| Compound | Symmetry | Case | Functional | Remark | Result | measured |
|---|---|---|---|---|---|---|
| Heusler YAu₂In | Fm3̄m, cubic | - | r2SCAN | - | unit cell dimension a 6.953 Å; ρ 11.81 g/cc; average nearest-neighbour interatomic distance 3.011 Å | a = 6.893 Å |
| Li₂AgBi | P4/mmm, tetragonal | P4/mmm site ordering, fraction of unlike pairs = 33% | PET-OMAD-S (machine-learned potential) | - | relative energy E_rel (reference: Fm3̄m ordering) 72.87 meV per atom | - |
| LiTaSe₃ | R3̄c, rhombohedral | - | PBEsol | - | average volume per atom 22.0 Å³/atom | - |
| Ba₂TiPbO₆ | P4mm, tetragonal | - | r2SCAN | doubtful: it includes the strain energy of another functional's geometry | formation enthalpy -2.67 eV per atom | - |
| Si3Ge3N8 | Pm | -2.25% biaxial strain in the (001) plane | PBE | doubtful | hole conductivity effective mass (directional harmonic mean) 1.433 m_0 | - |
| CsLaCl₄ | R3̄m, rhombohedral | at the lattice parameters of CsLuCl₄ | PBEsol | - | elastic stiffness constant C33 48.46 GPa; elastic stiffness constant C44 18.09 GPa | - |
| B2 RuAl | - | +1.6% uniaxial deformation along [001] | PBEsol | - | density of states within about 0.2 eV of the Fermi energy 0.782 states/eV per atom; Fermi-surface average of vF 5.613 10⁵ m/s; energy difference ΔE with respect to the unstrained lattice 2.464 meV per atom; uniaxial normal stress (compression negative) 3.797 GPa | - |
| Al3GaO6 | Cm | - | r2SCAN | - | frequency of the lowest Γ-point optical mode (negative values denote imaginary frequencies) 163.1 cm^-1 | - |
| SnSSe | - | 2D sheet, εxx = +2.4%, other strain components zero, x ∥ shortest lattice vector | PBEsol+SOC | doubtful | ionization potential (IP) 6.39 eV | - |
| W₂Mo₅N₇ | P6̄m2, hexagonal | (0001) in-plane biaxial strain of -0.75% | SevenNet-0 (machine-learned potential) | - | energy difference ΔE with respect to the unstrained lattice 2.149 meV per atom; direction-averaged in-plane stress σip (positive for tension) -4.607 GPa | - |
| MgCdNi₄O₈ | F4̄3m, cubic | - | PBEsol | - | magnetic moment 0.27 μB/atom | - |
| CsCl-type CsI | Pm-3m | at 4.5 GPa | LDA | - | average volume per atom 36.7 Å³/atom | CsI (Pm-3m) at ambient pressure: volume = 47.62 Å³/atom (diffraction) |
| Co₂PtNi | Cmmm, orthorhombic | -2.25% uniaxial deformation along [001] | PBE | - | magnetic moment 1.11 μB/atom | - |
| RuCo₂NiSi₈ | R3m, rhombohedral | at 2.5 GPa | GFN1-xTB (tight binding) | - | average volume per atom 14.4 Å³/atom | - |
| Ba2CaWO6 | Fm-3m | +0.8% biaxial strain in the (001) plane | PBEsol | - | ρ 6.614 g/cc; average nearest-neighbour interatomic distance 2.172 Å; shortest Ca–X distance (X in the first shell) 2.253 Å; longest Ca–neighbour distance in the first coordination sphere 2.291 Å; perpendicular strain ε⊥ along the (001) normal -0.394 % | - |
| YSi₂NbO₈ | I4̄m2, tetragonal | - | PBEsol | - | hole conductivity effective mass (directional harmonic mean) 2.404 m_0 | - |
| TiTaSi | Ima2, orthorhombic | - | PBEsol | - | density of states within about 0.2 eV of the Fermi energy 0.599 states/eV per atom | - |
| Pb2ZrNbO6 | P4/mmm | - | LDA | - | average volume per atom 13.5 Å³/atom | - |
| Sb2S3 | R-3m | - | PET-OMat-S+D3(BJ) (machine-learned potential) | - | Voigt–Reuss–Hill shear modulus 19.93 GPa; polycrystalline Young's modulus (Hill) 50.99 GPa; elastic stiffness constant C11 81.45 GPa; elastic stiffness constant C12 29.43 GPa; elastic stiffness constant C13 24.61 GPa; elastic stiffness constant C33 44.23 GPa | - |
| chalcopyrite AgAlSe2 | I-42d | -4.5% biaxial strain in the (100) plane | PET-OMAD-S+D3(BJ) (machine-learned potential) | - | frequency of the lowest Γ-point optical mode (negative values denote imaginary frequencies) -31.73 cm^-1 | - |
| RbV3O6F | R-3 | - | PBE+U | - | calculated E_CBM − E_VBM over the mesh k-points only (may exceed the true Eg, taken as 0 if below 0.1 eV) 1.35 eV | - |
| BaReO₃ | P6₃mc, hexagonal | (0001) in-plane biaxial strain of -1% | PBE | - | density of states within about 0.2 eV of the Fermi energy 0.465 states/eV per atom | - |
| ordered Cd₀.₇₅Zn₀.₂₅S | Pm, monoclinic | (001) in-plane biaxial strain of +1% | PBEsol | - | CBM effective mass 0.12 m_0 | - |
| ScInN2 | P2/m | - | PBE | - | CBM effective mass 0.30 m_0 | - |